DFT results

With r2SCAN, we obtain for Al$_{2}$InPAs$_{2}$ in I-4m2 a cell volume per atom of 23.7 Å³ per atom.

With r2SCAN, we obtain for the W-Ir-Ti compound WIr$_{2}$Ti in P4/mmm a cell volume per atom of 14.9 Å³ per atom.

With GFN1-xTB (tight binding), we obtain for germanium-I (P = 1.5 GPa) a cell volume per atom of 23.9 Å³ per atom. Experiment gives Ge (Fd-3m) at ambient pressure a volume of 22.63 Å³/atom (diffraction).

With PBE, we obtain for NbP (niobium phosphide) in I4$_{1}$md a cell volume per atom of 16.0 Å³ per atom.

Calculations on CuAg$_{3}$Br$_{4}$ (copper silver bromide) in Pm-3m with GFN1-xTB (tight binding) yield a cell volume per atom of 23.9 Å³ per atom.

With LDA, we obtain for the Au-Bi compound Au$_{2}$Bi in Fd-3m (P = 4 GPa) a cell volume per atom of 20.0 Å³ per atom. As measured, Au2Bi (Fd-3m) at ambient pressure has a volume of 20.87 Å³/atom (diffraction).

Calculations on zinc-blende ZnSe in F-43m (-1.6% uniaxial strain along [001]) with PET-OMat-S (machine-learned potential) yield a cell volume per atom of 23.5 Å³ per atom. Measurements on unstrained ZnSe (F-43m) find a volume of 22.76 Å³/atom (diffraction).

Calculations on cristobalite-like germanium diselenide in I-42d with PET-MAD-S 1.6 (machine-learned potential) yield a cell volume per atom of 28.1 Å³ per atom.

Calculations on WP (tungsten phosphide) in P-6m2 with PBEsol yield a cell volume per atom of 14.3 Å³ per atom. In experiments on WP (Pnma), the volume is 14.39 Å³/atom (diffraction).

With PBE, we obtain for the Ni-Ga compound NiGa$_{2}$ in P-3m1 a cell volume per atom of 14.8 Å³ per atom.

Calculations on MgO in Fm-3m (-1.2% biaxial strain in the (111) plane) with PBEsol yield a cell volume per atom of 9.2 Å³ per atom. Measurements on unstrained MgO (Fm-3m) find a volume of 9.34 Å³/atom (diffraction).

Calculations on TiMo2 in I4/mmm with PBE yield a cell volume per atom of 15.8 Å³ per atom.

With r2SCAN, we obtain for ordered In$_{0.75}$Al$_{0.25}$N in R-3m a cell volume per atom of 11.6 Å³ per atom.

Calculations on GeSi3 in P-4m2 with PBE yield a cell volume per atom of 21.3 Å³ per atom.

With r2SCAN, we obtain for Y$_{2}$B (yttrium boride) in R-3m a cell volume per atom of 26.6 Å³ per atom.

Calculations on galena (lead sulfide) ((001) plane strained biaxially by +3%) with r2SCAN yield a cell volume per atom of 28.1 Å³ per atom. In the lab, unstrained PbS (Fm-3m) shows a volume of 25.86 Å³/atom (120 K, diffraction).